Computed values

## indium sesquitelluride, sheet, +2.25% biaxial strain in its plane
DFT-LDA results
work function: 5.64 eV

## ZrGe2SiO8 [Cmm2]
HSE06 hybrid DFT results
calculated band gap: 4.12 eV

## orthorhombic ordered Zr₀.₅Ti₀.₅Si₂ [Amm2], +0.5% biaxial strain in the (001) plane
DFT (PBE) results
density of states within about 0.2 eV of the Fermi level: 0.242 states/eV per atom
energy relative to the unstrained cell: 0.665 meV/atom
mean in-plane stress, positive in tension: 1.472 GPa

## hexagonal iron monosulfide [P6₃/mmc]
MS2 results
calculated band gap: 0.00 eV
experiment: FeS (hexagonal troilite, P-62c): band gap 0.04 eV

## CdZnSe2 [P3m1]
r2SCAN meta-GGA results
shear modulus (Hill average): 20.35 GPa
Young's modulus (Hill average): 54.53 GPa
energy relative to the R3m structure: 2.27 meV/atom
Poisson's ratio (Hill average): 0.340
longitudinal speed of sound in a polycrystal: 3.921 km/s

## cubic nickel disilicide [Fm3̄m]
GFN1-xTB (tight binding) results
shear modulus (Hill average): 6.76 GPa
Young's modulus (Hill average): 19.83 GPa
elastic constant C11: 98.09 GPa
elastic constant C12: 97.03 GPa
elastic constant C44: 20.07 GPa
Poisson's ratio (Hill average): 0.466

## tetragonal AgO₄I [I4̄2m], -0.5% biaxial strain in the (001) plane
PBE+D3(BJ) results
volume: 16.1 Å³/atom
experiment: unstrained AgO4I (I41/a): volume 14.51 Å³/atom (diffraction)

## trigonal ordered Sc₀.₅Al₀.₅N [P3m1], on the lattice of InAlN2
DFT (PBE) results
mean distance to the nearest neighbour: 2.006 Å
mean distance from the Sc site to its 4 nearest neighbours: 2.105 Å